When Mn$_2$Co$_4$GaSn (space group P4/mmm) is calculated with r²SCAN, the maximum local moment m$_{max}$ is 3.35 μB, the magnetization is 1.15 T, the absolute value of the spin polarization at E$_F$ is 10 % and the FM stabilisation energy against the most favourable competing order is 50 meV per magnetic atom.
We ran r2SCAN+rVV10 on OsTcCl$_6$ (space group P$\bar{3}$1m) and found that its maximum local moment m$_{max}$ is 1.65 μB, its magnetization is 0.00 T and its FM stabilisation energy against the most favourable competing order is -60 meV per magnetic atom.
When Nb$_2$OTe$_2$ (space group I4/mmm) is calculated with r2SCAN+rVV10, the maximum local moment m$_{max}$ is 0.37 μB, the magnetization is 0.00 T, the absolute value of the spin polarization at E$_F$ is 0.0 % and the FM stabilisation energy against the most favourable competing order is -8.6 meV per magnetic atom.
We ran r²SCAN on MnRhIr (space group Imm2) and found that its maximum local moment m$_{max}$ is 3.56 μB, its magnetization is 0.00 T, its absolute value of the spin polarization at E$_F$ is 0.0 % and its FM stabilisation energy against the most favourable competing order is -187 meV per magnetic atom.
We ran r2SCAN+U on lithium nickel oxide (space group P$\bar{1}$) and found that its maximum local moment m$_{max}$ is 1.17 μB.
When FePd$_2$O$_6$ (space group P3) is calculated with r2SCAN+U, the maximum local moment m$_{max}$ is 3.94 μB, the magnetization is 0.13 T, the absolute value of the spin polarization at E$_F$ is 100 % and the FM stabilisation energy against the most favourable competing order is -14 meV per magnetic atom.
We ran r²SCAN on La9Co (space group P-3m1) and found that its maximum local moment m$_{max}$ is 1.60 μB, its magnetization is 0.05 T and its absolute value of the spin polarization at E$_F$ is 12 %.
We ran r²SCAN on rhenium oxytrichloride (space group C2/m) and found that its maximum local moment m$_{max}$ is 0.76 μB, its magnetization is 0.00 T, its absolute value of the spin polarization at E$_F$ is 0.0 % and its FM stabilisation energy against the most favourable competing order is -13 meV per magnetic atom.
We ran r2SCAN+U on Mg$_7$Fe$_3$O$_{10}$ (space group P$\bar{1}$) and found that its maximum local moment m$_{max}$ is 3.39 μB, its magnetization is 0.00 T and its FM stabilisation energy against the most favourable competing order is -39 meV per magnetic atom.
When Ni$_3$UO$_6$ (space group P$\bar{1}$) is calculated with r2SCAN+rVV10, the maximum local moment m$_{max}$ is 1.61 μB, the magnetization is 0.00 T and the FM stabilisation energy against the most favourable competing order is -2.8 meV per magnetic atom.
When RbCr$_2$F$_6$ (space group Fd$\bar{3}$m) is calculated with PBE, the maximum local moment m$_{max}$ is 2.82 μB, the magnetization is 0.56 T, the absolute value of the spin polarization at E$_F$ is 100 % and the FM stabilisation energy against the most favourable competing order is 27 meV per magnetic atom.
Experiment gives CsCuCl3 (hexagonal, P6122) an ordered moment of 0.58 μB (for Cu, 4.2 K). When cesium copper trichloride (space group C2/c) is calculated with r²SCAN, the maximum local moment m$_{max}$ is 0.58 μB, the magnetization is 0.00 T and the FM stabilisation energy against the most favourable competing order is -2 meV per magnetic atom.
In experiments on CeAu2Si2 (I4/mmm), the ordered moment is 1.29 μB (for Ce, 5 K, ordered moment of the A-type antiferromagnet). When CeAu2Si2 (space group #139) is calculated with PBE, the maximum local moment m$_{max}$ is 0.79 μB, the magnetization is 0.00 T, the absolute value of the spin polarization at E$_F$ is 0.0 % and the FM stabilisation energy against the most favourable competing order is -11 meV per magnetic atom.
We ran r²SCAN on CaCo$_2$N$_2$ (space group Immm) and found that its maximum local moment m$_{max}$ is 0.83 μB and its absolute value of the spin polarization at E$_F$ is 22 %.
We ran r2SCAN+U on NaCrVF$_6$ (space group R3) and found that its maximum local moment m$_{max}$ is 2.36 μB, its magnetization is 0.00 T and its FM stabilisation energy against the most favourable competing order is -16 meV per magnetic atom.
We ran r2SCAN+U+rVV10 on KLaFeO$_3$Br (space group P4/nmm) and found that its maximum local moment m$_{max}$ is 3.58 μB, its magnetization is 0.00 T and its FM stabilisation energy against the most favourable competing order is -94 meV per magnetic atom.